First-principles data

Compound  Space group  Case  experiment  Method  Remark  Result
GaAlS₂Se  Cmc2₁  +1.6% biaxial strain in the (010) plane  -  r2SCAN+D3(BJ)  -  calculated minimum vertical band gap 2.659 eV
tetragonal perovskite potassium niobate  -  +2% biaxial strain in the (110) plane  -  DD-RSH-CAM  -  calculated minimum vertical band gap 4.666 eV
cadmium hexafluorozirconate  P3̄1c  -0.5% biaxial strain in the (0001) plane  -  hybrid DFT (HSE06)  -  calculated minimum vertical band gap 8.132 eV
barium lutetium oxide (Ba₃Lu₂O₆)  I4/mmm  -  -  hybrid DFT (HSE06)  -  calculated minimum vertical band gap 3.891 eV; median of the energy distribution of optical transitions 9.889 eV
zirconium tin platinum selenide (ZrSnPt₂Se₈)  P1  +2% biaxial strain in the (001) plane  -  evGW@r2SCAN  -  calculated minimum vertical band gap 1.710 eV
zinc aluminate spinel  Fd3̄m  +0.5% uniaxial strain along [110]  -  vdW-DF2  -  calculated minimum vertical band gap 4.371 eV
Sr2LuInTe4  P2/m  at 1 GPa  -  HSE12s  doubtful: the gap is so narrow that the bands may be crossed or inverted  calculated minimum vertical band gap 0.821 eV
tetragonal palladium sulfide  -  +2.4% uniaxial strain along [100], other dimensions held  PdS (P42/m): band gap 1.6 eV (approximate, n-type)  hybrid DFT (HSE06)  -  calculated minimum vertical band gap 1.058 eV; strain energy 5.256 meV atom⁻¹; uniaxial tensile stress (negative in compression) 4.167 GPa
MgCdZn4Te6  P3m1  -  -  HLE17  -  calculated minimum vertical band gap 1.690 eV
HfTe₂I₂  P1̄  -  -  HSE06+D3  -  calculated minimum vertical band gap 1.619 eV
ZrGeSeTe₃  Cmc2₁  -  -  DFT (LDA)  -  calculated minimum vertical band gap 0.465 eV
S2As2O9  P21/c  -  -  HSE12  -  calculated minimum vertical band gap 6.532 eV; hole effective mass (harmonic mean over directions) 2.048 mₑ
cubic lead scandium niobate  -  -  Pb2ScNbO6 (alloy, Pm-3m): band gap 3.2 eV (optical absorption edge)  hybrid DFT (HSE06)  -  calculated minimum vertical band gap 3.666 eV
Ca2NiN2  C2/m  -  -  HISS  doubtful  calculated minimum vertical band gap 0.884 eV
cesium barium iodide (CsBaI₃)  Cmcm  -  -  GW (G0W0 from r2SCAN)  -  calculated minimum vertical band gap 6.161 eV
ScHSSe  Cmc2₁  +2% biaxial strain in the (010) plane  -  HSE06+D3(BJ)  -  calculated minimum vertical band gap 2.519 eV; median of the energy distribution of optical transitions 6.062 eV
sodium lithium rhodium sulfide (NaLi₂Rh₃S₆)  R3̄  +0.8% uniaxial strain along [0001]  -  DFT-PBEsol  -  calculated minimum vertical band gap 0.965 eV
titanium tin oxide (TiSn₃O₈)  Immm  -2% biaxial strain in the (001) plane  -  hybrid DFT (HSE06)  -  calculated minimum vertical band gap 4.209 eV; hole effective mass (harmonic mean over directions) 1.471 mₑ; strain energy 18.60 meV atom⁻¹; mean in-plane stress (negative in compression) -12.85 GPa
Zn₄HgS₂Se₃  R3m  -1.6% biaxial strain in the (10-10) plane  -  hybrid DFT (HSE06)  -  calculated minimum vertical band gap 1.865 eV; strain energy 4.339 meV atom⁻¹; mean in-plane stress (negative in compression) -1.808 GPa
aluminum selenide  Pna2₁  -  Al2Se3 (wurtzite, P63mc): band gap 3.1 eV (298 K)  GW (G0W0 from r2SCAN)  -  calculated minimum vertical band gap 2.127 eV
K₄Au₂PBi  Amm2  -  -  hybrid DFT (HSE06)  -  calculated minimum vertical band gap 1.568 eV
GaIn₃Se₃S  R3m  -  -  DFT (LDA)  -  calculated minimum vertical band gap 0.338 eV
Ba4SiCl4  C2/m  -  -  LMBJ  -  calculated minimum vertical band gap 1.085 eV
TlNbF8  Amm2  -  -  GW (G0W0 from r2SCAN)  -  calculated minimum vertical band gap 5.015 eV; median of the energy distribution of optical transitions 12.22 eV